DFT results

With r2SCAN+U, we obtain for triclinic Fe3 O6 Ti1 (P1) a V/N of 10 Å³/atom.

With r2SCAN+rVV10, we obtain for orthorhombic F4 Hf1 O1 Rb2 (Pnma) a V/N of 17 Å³/atom.

With r2SCAN+rVV10, we obtain for cubic Cs1 I6 Rb1 Sn2 (Fm-3m) a V/N of 46 Å³/atom.

Calculations on Li2Al3O5 (P-3m1) with DFT-r2SCAN yield a V/N of 8 Å³/atom.

With DFT-PBE, we obtain for Nb2GeC MAX phase (P63/mmc) a V/N of 14 Å³/atom.

Experimentally, Ge (Fd-3m) has a volume of 22.64 Å³/atom (298 K, diffraction). With r2SCANh, we obtain for beta-tin germanium a V/N of 18 Å³/atom.

Calculations on orthorhombic Rh1 Si1 Y1 (Pnma) with DFT-r2SCAN yield a V/N of 18 Å³/atom.

With DFT-r2SCAN, we obtain for tetragonal Eu1 Ru1 Si1 (P4/nmm) a V/N of 21 Å³/atom.

With DFT-PBE, we obtain for cubic B1 Ir6 Zr2 (Fm-3m) a V/N of 15 Å³/atom.

Experimentally, SmRu2 (Fd-3m) has a volume of 18.15 Å³/atom (diffraction). Calculations on SmRu2 (P63/mmc) with DFT-PBE yield a V/N of 18 Å³/atom.

With r2SCAN+U, we obtain for AgNiCoF6 (P42/m) a V/N of 13 Å³/atom.

Calculations on rhombohedral C1 Pt1 Y2 (R-3m) with DFT-r2SCAN yield a V/N of 20 Å³/atom.

Experiment gives ZrCl2 (R3m) a volume of 21.33 Å³/atom (diffraction). Calculations on orthorhombic zirconium dichloride (Pnma) with HSEsol yield a V/N of 24 Å³/atom.

With r2SCAN+rVV10, we obtain for CsThBrCl4 (Pnma) a V/N of 37 Å³/atom.

Calculations on cubic Ag1 Cs2 F6 Ga1 (Fm-3m) with r2SCAN+rVV10 yield a V/N of 17 Å³/atom.

Calculations on cubic Ag1 Bi1 Na2 (F-43m) (non-spin-polarized) with DFT-r2SCAN yield a V/N of 24 Å³/atom.